* β-quartz germanium dioxide: SevenNet-0 (machine-learned potential) volume per atom 17 Å³ per atom [experimental value: GeO2 (P42/mnm): volume = 9.26 Å³/atom (diffraction)]
* orthorhombic magnesium silicon nitride [Pna21], (010) plane strained biaxially by +2%: r²SCAN volume per atom 11 Å³ per atom
* rutile (titanium dioxide), (100) plane strained biaxially by -1.5%: LDA volume per atom 10 Å³ per atom [experimental value: unstrained TiO2 (P42/mnm): volume = 10.41 Å³/atom (diffraction)]
* MgZnO2 [P3m1], (0001) plane strained biaxially by +3%: rigid-ion Morse (force field) volume per atom 12 Å³ per atom
* SnSiGe2 [P-4m2], +3.6% uniaxial strain along [001]: GGA-PBEsol volume per atom 26 Å³ per atom
* spinel nickel cobalt sulfide, uniaxial strain ε = -3% along [001]: PET-OMat-S (machine-learned potential) volume per atom 14 Å³ per atom
* rock-salt PbSe [Fm-3m], started as rocksalt: rVV10 volume per atom 30 Å³ per atom [experimental value: volume = 28.45 Å³/atom (120 K, diffraction)]
* RuNiCo2 [P4/mmm]: LAK (remark: doubtful) volume per atom 13 Å³ per atom
* La2YAlO6 [P4/mmm], under 5 GPa pressure: PET-OMat-S (machine-learned potential) volume per atom 13 Å³ per atom
* In4TeSeS2 [P3m1], +0.5% biaxial strain in the (0001) plane: PBE+D3(BJ) volume per atom 30 Å³ per atom
* MnCo3 [P4/mmm], +1% biaxial strain in the (001) plane: revPBE volume per atom 12 Å³ per atom
* cadmium telluride: GGA-PBE volume per atom 36 Å³ per atom [experimental value: volume = 34.01 Å³/atom (diffraction)]
* CdS5 [Pmn21]: PBE+D4 volume per atom 28 Å³ per atom
* RuSi2 [I4/mmm]: SevenNet-0 (machine-learned potential) (remark: doubtful: it relaxed to a cell whose proportions differ from the given one's by over 8%) volume per atom 13 Å³ per atom
* WMoS2Se2 [P-6m2]: PET-OMat-S+D3(BJ) (machine-learned potential) volume per atom 19 Å³ per atom
* WMoO6 [Imma], under 4 GPa pressure: MACE-MPA-0 (machine-learned potential) volume per atom 14 Å³ per atom